First-principles data

NaGeCl3 [R3c, #161], +2.25% biaxial strain in the (0001) plane by GAM → calculated band gap 3.8 eV
zincblende aluminum antimonide by hybrid DFT (HSE06) → calculated band gap 1.8 eV; vs experiment: band gap 1.68 eV (27 K)
InZnSr [C2/m, #12] by r2SCAN+SOC → calculated band gap 0.0 eV
β-MoSi2 [P6222], +1.8% shear strain between [1-100] and [0001] by hybrid DFT (HSE06) → calculated band gap 0.5 eV
zinc selenide [P3m1, #156] by r2SCANh → calculated band gap 2.5 eV; vs experiment: ZnSe (F-43m): band gap 2.58 eV (298 K, direct)
indium tantalate [Cmmm, #65], +4.5% biaxial strain in the (001) plane by SCAN+rVV10 → calculated band gap 2.6 eV
SiGe [Imm2, #44], -2.4% biaxial strain in the (001) plane, other dimensions held by TASK → calculated band gap 0.5 eV; vs experiment: Si0.5Ge0.5 (alloy, amorphous): optical gap 1.43 eV (film, hydrogenated a-Si,Ge:H, about 50 at.% Ge, magnetron sputtered, Tauc plot)
ZnHg2Cd2Se5 [Cm, #8] by LC-ωPBE → calculated band gap 5.4 eV
LuSc3O6 [R3], on the lattice of LaSc3O6 by hybrid DFT (HSE06) → calculated band gap 5.9 eV
CdMgSi2Sb4 [I-4, #82] by hybrid DFT (HSE06) → calculated band gap 1.2 eV
Mn2Ge [P63/mmc, #194], +0.5% biaxial strain in the (0001) plane by PBEsol+DMFT → calculated band gap 0.0 eV
3R-MoSSe, +1.5% biaxial strain in the (0001) plane by PBE0 → calculated band gap 1.7 eV; vs experiment: MoSSe (P3m1): band gap 1.96 eV (film, 1 layer, 13 K, scanning tunnelling spectroscopy)
Ag2LaCa [Fm-3m, #225] by hybrid DFT (HSE06) → calculated band gap 0.0 eV
TiSc4O4 [I4/m, #87], on the lattice of Sc4TiN4 by DFT (LDA) → calculated band gap 0.0 eV
Al3P2As [P3m1, #156], +1.5% uniaxial strain along [1-100], other dimensions held by hybrid DFT (HSE06) → calculated band gap 2.0 eV
Mn2B2Si [Cmmm] by hybrid DFT (HSE06) → calculated band gap 0.0 eV
Sc6Y2C [Fm-3m, #225] by hybrid DFT (HSE06) → calculated band gap 0.0 eV
SnRuCoMn [Pmmm, #47] by PBEsol+DMFT → calculated band gap 0.0 eV
monoclinic HfO2 [P21/c], at 2 GPa by hybrid DFT (HSE06) → calculated band gap 5.7 eV; vs experiment: HfO2 (monoclinic, P21/c) at ambient pressure: band gap 6.0 eV (approximate)
SnCoMn2 [F-43m, #216] by TM → calculated band gap 0.0 eV
PtFrF6 [R-3m, #166], +1% biaxial strain in the (0001) plane by DFT (r2SCAN) → calculated band gap 0.0 eV
Lu4N2S2Se [C2/m, #12] by hybrid DFT (HSE06) → calculated band gap 2.4 eV
TlBiS2 [R-3m], at 1 GPa by hybrid DFT (HSE06) → calculated band gap 0.8 eV; vs experiment: TlBiS2 (R-3m) at ambient pressure: band gap 0.4 eV
Rh3ScB2 [P6/mmm, #191], on the lattice of YRh3B2 by SOGGA → calculated band gap 0.0 eV
YInSc2N4 [R3m, #160] by hybrid DFT (HSE06) → calculated band gap 1.8 eV
Cs2AsNO6 [Pmm2] by DFT (LDA) → calculated band gap 2.4 eV
WNb [R3] by DFT (PBEsol) → calculated band gap 0.0 eV
Rh4NbTa3 [I4/mmm, #139] by DFT (PBEsol) → calculated band gap 0.0 eV
KSr2SbO [P4/mmm] by DFT (PBEsol) → calculated band gap 0.4 eV
Ga2Au2S3Se [P3m1, #156], at 3 GPa by HISS → calculated band gap 0.0 eV
strontium aluminum niobate [I4/m, #87], +1.2% uniaxial strain along [110] by BEEF-vdW (remark: doubtful) → calculated band gap 3.0 eV
2H-tin disulfide [P-3m1, #164], +1.6% uniaxial strain along [11-20] by DD-RSH-CAM → calculated band gap 2.4 eV; vs experiment: unstrained SnS2 (CdI2 type, berndtite, P-3m1): band gap 2.2 eV